Calculated properties

- SnGeSi2O8 (Cmm2): GGA-PBEsol static dielectric constant 14.8
- BaSnO3 (R-3c): GGA-PBEsol (remark: doubtful) static dielectric constant 22.2; vs measured: BaSnO3 (perovskite, Pm-3m): static permittivity = 20 (ceramic)
- ilmenite-type ZnGeO3 (R-3), (0001) plane strained biaxially by +1.2%: GGA-PBEsol static dielectric constant 16.2
- RbNbO3 (R3m), in the unit cell of KNbO3: GGA-PBEsol static dielectric constant 46.2; vs measured: unstrained RbNbO3 (Amm2): static permittivity = 76 (powder, 200 K, dielectric measurement)
- AsInO3 (Pna21): r²SCAN static dielectric constant 12.3
- wurtzite BP (P63mc), -2.4% uniaxial strain along [0001]: r²SCAN static dielectric constant 8.8; vs measured: unstrained BP (cubic, F-43m): static permittivity = 11 (298 K)
- RbScO2 (P63/mmc), -2% uniaxial strain along [1-100]: GGA-PBEsol static dielectric constant 17.5
- K2PbGeBr6 (R3), pressurized to 3 GPa: GGA-PBEsol static dielectric constant 23.4
- CaSnN2 (I-42d): SOGGA (remark: doubtful) static dielectric constant 14.9
- AlSb2O4Br (P4/mmm): GGA-PBEsol static dielectric constant 39.8
- CsNa2Sc3Se6 (Cm): r²SCAN static dielectric constant 18.9
- CsRbH2Br4 (I422): GGA-PBEsol static dielectric constant 7.5
- SrS2O6 (R3): r²SCAN+D3(BJ)-ATM static dielectric constant 3.6
- K3TeO4Cl (P-43m): GGA-PBEsol static dielectric constant 6.8
- MgTe (F-43m), +2.4% biaxial strain in the (001) plane: GGA-PBEsol static dielectric constant 8.1; vs measured: unstrained MgTe (β, wurtzite, P63mc): static permittivity = 6.1
- AcInSe2 (P21/m): GGA-PBEsol static dielectric constant 26.8
- SrMg2TeO6 (R-3): GGA-PBEsol static dielectric constant 11.9
- MgIn2S4 (I-42m): GGA-PBEsol static dielectric constant 8.9
- BaSr3Mg2As4 (Cm), +0.75% uniaxial strain along [001]: r²SCAN static dielectric constant 14.7
- MgCd2O3 (Cc): GGA-PBEsol (remark: doubtful) static dielectric constant 10.1
- CsMg2GaSe4 (I-42m): r²SCAN static dielectric constant 8.5
- Mg4Se3Te (Cm): GGA-PBEsol static dielectric constant 7.6
- Cs3Bi3Se5S (Cm): GGA-PBEsol (remark: doubtful) static dielectric constant 31.5
- NaH2N (Pmmn): GGA-PBEsol static dielectric constant 23.2
- RhAsS (P213): r²SCAN static dielectric constant 20.1
- β-NaFeO2-type MgSiN2, [100] axis strained uniaxially by +1.2%: GGA-PBEsol static dielectric constant 8.8; vs measured: unstrained MgSiN2 (Pna21): static permittivity = 9.5 (powder)
- CaO2 (Pa-3): r²SCAN+D3(BJ) static dielectric constant 9.5
- SiGe3N4O2 (P1): r²SCAN static dielectric constant 7.4
- InGaSSe2 (Cc), -1% biaxial strain in the (010) plane: r²SCAN static dielectric constant 10.8
- ordered RbCl0.25Br0.75 (Pm-3m): GGA-PBEsol static dielectric constant 5.7; vs measured: RbCl0.25Br0.75 (alloy, Fm-3m): static permittivity = 5.08 (single crystal, 298 K)
- PbB2ZrO6 (R-3): r²SCAN static dielectric constant 23.4
- Cs2NaTaTe3Se (Cm): GGA-PBEsol static dielectric constant 8.3